When monoclinic RhZr$_{2}$Te$_{4}$ in C2/m is calculated with r2SCAN+rVV10, the E$_{form}$ is -0.89 eV per atom.
We ran r2SCAN on Ca2PaH8 in Immm and found that its E$_{form}$ is -0.56 eV per atom.
When orthorhombic Sr$_{7}$Al$_{4}$Si$_{9}$ in Fmm2 is calculated with r2SCAN, the E$_{form}$ is -0.44 eV per atom.
When GdTaSi in P4/nmm is calculated with r2SCAN, the E$_{form}$ is -0.66 eV per atom.
When rhombohedral LaRu$_{2}$PdGa$_{4}$ in R$\bar{3}$m is calculated with r2SCAN, the E$_{form}$ is -0.50 eV per atom.
When tetragonal Sc$_{2}$MgPt$_{3}$ in P4/mmm is calculated with r2SCAN, the E$_{form}$ is -1.19 eV per atom.
We ran r2SCAN on hexagonal Hf$_{4}$InGeC$_{2}$ in P$\bar{6}$m2 and found that its E$_{form}$ is -0.85 eV per atom.
When tetragonal C$_{8}$H$_{16}$O$_{4}$ in I4 is calculated with r2SCAN+rVV10, the E$_{form}$ is -0.40 eV per atom.
When Ca3MnNb3N8 in R-3m is calculated with r2SCAN, the E$_{form}$ is -1.17 eV per atom.
We ran r2SCAN on orthorhombic Ra$_{2}$CeO$_{4}$ in Pbam and found that its E$_{form}$ is -3.11 eV per atom.
We ran r2SCAN on ScPd2Si2 in Cmc21 and found that its E$_{form}$ is -0.82 eV per atom.
We ran r2SCAN+rVV10 on triclinic C$_{9}$H$_{12}$N$_{8}$ in P$\bar{1}$ and found that its E$_{form}$ is -0.08 eV per atom.
We ran r2SCAN on L12 Ti$_{3}$Al and found that its E$_{form}$ is -0.27 eV per atom. As measured, Ti3Al (P63/mmc) has a formation enthalpy of -100 kJ/mol.
When hexagonal Nb$_{4}$C$_{2}$SbS in P$\bar{6}$m2 is calculated with r2SCAN, the E$_{form}$ is -0.71 eV per atom.
We ran r2SCAN on orthorhombic NiCu$_{5}$Zn$_{6}$ in Cmmm and found that its E$_{form}$ is -0.13 eV per atom.
We ran r2SCAN+U+rVV10 on orthorhombic FeCrO$_{2}$Cl$_{2}$ in Pmm2 and found that its E$_{form}$ is -1.67 eV per atom.
We ran r2SCAN on trigonal ZnGa$_{4}$Al$_{7}$ in P$\bar{3}$m1 and found that its E$_{form}$ is 0.07 eV per atom.
We ran r2SCAN on hexagonal Zr$_{5}$Pb$_{3}$Si in P6$_{3}$/mcm and found that its E$_{form}$ is -0.57 eV per atom.
When rhombohedral Sc$_{4}$Ni$_{3}$Pt in R$\bar{3}$m is calculated with r2SCAN, the E$_{form}$ is -0.69 eV per atom.
We ran r2SCAN on monoclinic Ba$_{2}$Pt$_{6}$ZnSn in C2/m and found that its E$_{form}$ is -0.69 eV per atom.
When monoclinic CsSrSbSe$_{4}$ in P2$_{1}$/m is calculated with r2SCAN+rVV10, the E$_{form}$ is -1.16 eV per atom.
When monoclinic CoRh$_{3}$Pt$_{2}$ in C2/m is calculated with r2SCAN, the E$_{form}$ is -0.02 eV per atom.
When rhombohedral La$_{3}$Rh$_{8}$In in R3m is calculated with r2SCAN, the E$_{form}$ is -0.58 eV per atom.
We ran r2SCAN on tetragonal Mg$_{2}$Rh$_{2}$As in P4/mbm and found that its E$_{form}$ is -0.54 eV per atom.
When Y3Ag4Al2 in C2/m is calculated with r2SCAN, the E$_{form}$ is -0.38 eV per atom.
We ran r2SCAN on orthorhombic ScHf$_{2}$N$_{2}$ in Immm and found that its E$_{form}$ is -1.59 eV per atom.
We ran r2SCAN+rVV10 on Cs3KI4 in Cmmm and found that its E$_{form}$ is -1.73 eV per atom.
When tetragonal HfAg$_{2}$ in I4/mmm is calculated with r2SCAN, the E$_{form}$ is 0.01 eV per atom.
We ran r2SCAN on TaV3Ru4 in R-3m and found that its E$_{form}$ is -0.32 eV per atom.
When tetragonal Al$_{2}$CO in P$\bar{4}$m2 is calculated with r2SCAN, the E$_{form}$ is -1.41 eV per atom.
We ran r2SCAN+rVV10 on monoclinic C$_{12}$H$_{8}$Cl$_{2}$N$_{4}$Pd in P2$_{1}$/c and found that its E$_{form}$ is 0.00 eV per atom.
We ran r2SCAN+rVV10 on CsCdI3 in C2/m and found that its E$_{form}$ is -1.14 eV per atom.